{"formula": "Cu3AsS4", "sg": "Pmn21", "case": "(001) biaxial strain, ε = -0.8%", "xc": "r2SCAN", "volume [Å3/atom]": 17.9, "experimental value": "unstrained Cu3AsS4 (Pmn21): volume = 18.27 Å³/atom (diffraction)"}
{"formula": "Ti2CaBaO6", "sg": "P4/mmm", "case": "(001) biaxial strain, ε = +1%", "xc": "PET-MAD-S 1.6+D3(BJ) (machine-learned potential)", "softest optical mode frequency at q = 0 (negative if unstable) [1/cm]": -169.3}
{"formula": "Zr2BaSrO6", "sg": "P4/mmm", "xc": "LDA", "calculated direct band gap [eV]": 3.423}
{"formula": "HfMoN2", "sg": "P-6m2", "xc": "RPBE", "volume [Å3/atom]": 11.0}
{"formula": "AlGaInAs3", "sg": "P3m1", "xc": "HSE06", "calculated direct band gap [eV]": 1.006}
{"formula": "TaTiO4", "sg": "R-3m", "xc": "r2SCAN", "density of states N(E) averaged over approximately E_F ± 0.2 eV [states/eV per atom]": 0.669, "spin polarisation in the vicinity of the Fermi level [%]": 98.93, "largest local magnetic moment (spin contribution) [μ_B]": 0.863}
{"formula": "CrHfBa2O6", "sg": "I4/mmm", "xc": "PBE+U", "magnetic moment per atom [μB per atom]": 0.00}
{"formula": "SnK2Cl6", "sg": "Fm-3m", "case": "ε_[110] = +1.2%, uniaxial", "xc": "r2SCAN", "remark": "doubtful", "hole eff. mass (directional harmonic avg.) [m0]": 1.167}
{"formula": "BaSr2Ge3O9", "sg": "P4/mmm", "case": "+1.5% biaxial strain in the (110) plane", "xc": "PET-OMAD-S (machine-learned potential)", "E_strained − E_unstrained [meV per atom]": 6.142, "average in-plane stress (tensile positive) [GPa]": 5.628}
{"formula": "tetragonal BaO2", "case": "(100) biaxial strain, ε = -0.8%", "xc": "PBE0@PBE", "calculated electronic band gap [eV]": 4.62}
{"formula": "MoNbN2", "sg": "P-6", "xc": "rSCAN", "calculated electronic band gap [eV]": 0.00}
{"formula": "Pb3Y", "sg": "Pm-3m", "xc": "r2SCAN", "volume [Å3/atom]": 28.7, "experimental value": "volume = 28.05 Å³/atom (diffraction)"}